Computed values

vdW-DF3-opt2 run on lanthanum oxide bromide (P4/nmm, No. 129) finished: unit-cell edge length a = 4.137 angstrom, lattice constant c = 7.359 angstrom; vs expt.: a = 4.159 Å (PbFCl type)
SCAN run on cubic niobium stannide finished: unit-cell edge length a = 5.293 angstrom; vs expt.: a = 5.292 Å (β-W type, sintered at 1000 C)
HSE06 run on CaC2-type barium acetylide finished: unit-cell edge length a = 4.377 angstrom, lattice constant c = 7.216 angstrom; vs expt.: a = 4.39, c = 7.05 Å
BLYP run on rubidium hexaiodotellurate(IV) (Fm-3m, No. 225) finished: unit-cell edge length a = 12.416 angstrom